Calculated properties

With r2SCAN, we obtain for MgAg2GeS4 [#82] a modulus of rigidity (Hill average) of 16.30 GPa, an aggregate Young's modulus Y (VRH) of 44.91 GPa, a c11 of 76.16 GPa, a c12 of 53.94 GPa and a c13 of 54.19 GPa.
With HSE06, we obtain for BaSrHf3S8 [#8] a volume per atom of 26.5 Å3/atom.
Calculations on trigonal Ti2C [#166] with PET-OMAD-S (machine-learned potential) yield a formation energy of -0.72 eV/atom.
With AM05, we obtain for BeTe [#136] (+2% [110] uniaxial strain) a calculated electronic band gap of 1.89 eV. Experiment gives unstrained BeTe (F-43m) a band gap of 2.8 eV (indirect).
Calculations on Sr2Au3Ge [#166] (biaxially strained by +1.5% in the (0001) plane, cell otherwise fixed) with r2SCAN yield an average nearest-neighbour interatomic distance of 3.017 Å, a minimum distance from Au to its nearest neighbors of 2.868 Å and a distance from gold to the furthest atom in its first coordination sphere of 3.449 Å.
Calculations on AuPd4 [#139] with MS-B86bl yield a DOS near EF (about ±0.2 eV) of 1.176 states/eV per atom.
With HSE06+D3(BJ), we obtain for AuGaSe2 [#1] a calculated electronic band gap of 1.41 eV.
With PBEsol, we obtain for MgCd2HgTe4 [P-42m] (at 2 GPa) a volume per atom of 32.5 Å3/atom.
With HISS+SOC, we obtain for Rb2Au2HfS4 [#21] a calculated lowest direct band-gap energy E_dir of 2.567 eV and a hole conductivity effective mass (directional harmonic mean) of 0.667 mₑ.
Calculations on Pd9Al2Sn [#164] with r2SCAN yield a ρ of 10.40 g/cm³, an average nearest-neighbour interatomic distance of 2.737 Å, an a of 5.542 Å, a c-axis lattice parameter of 6.783 Å, a mean separation ⟨d⟩ between tin and its 12 closest neighbors of 2.788 Å and a mean separation ⟨d⟩ between aluminum and its 12 closest neighbors of 2.762 Å.
Calculations on KInS2 [I-4m2] with HSE06 yield a calculated electronic band gap of 2.65 eV.
With HSE06, we obtain for defect chalcopyrite CdAl2Se4 [#82] (cell parameters taken from MgAl2Se4) a calculated electronic band gap of 3.14 eV. Experimentally, unstrained CdAl2Se4 (I-4) has a band gap of 3.07 eV (single crystal, 85 K, transmittance and reflectance).